Simulation summary

delafossite PdCoO₂, (101̄0) surface plane, film thickness 5.0 Å by PW91 -> calculated Eg 0.0 eV; vs expt.: bulk PdCoO2 (delafossite, R-3m): band gap 0 eV (metallic, no gap)
TaNbO₅ in P2₁/m, (010) surface plane, film thickness 5.7 Å by PBEsol -> calculated Eg 2.3 eV
α-quartz silicon dioxide in P3₁21 by PBE+D3(BJ) -> calculated Eg 5.8 eV; vs expt.: band gap 9.0 eV (quartz, approximate)
ordered Ge₁.₅Sn₁.₅N₄ in Pm by PBEsol+D3 -> calculated Eg 0.5 eV
ordered Sn₀.₂₅Si₀.₇₅ in Pmn2₁, (100) surface plane, 6.0-Å-thick slab passivated with hydrogen by HSE06@PBE -> calculated Eg 2.0 eV
Ta₂BP in R3̄m, (112̄0) surface plane, film thickness 5.0 Å by PBE -> calculated Eg 0.0 eV
cinnabar-type mercuric telluride by PBE -> calculated Eg 0.5 eV; vs expt.: HgTe (phase not stated): band gap 0.0 eV (zero-gap material)
Ga6Te4SeS in Cm by HSE06@PBE -> calculated Eg 1.5 eV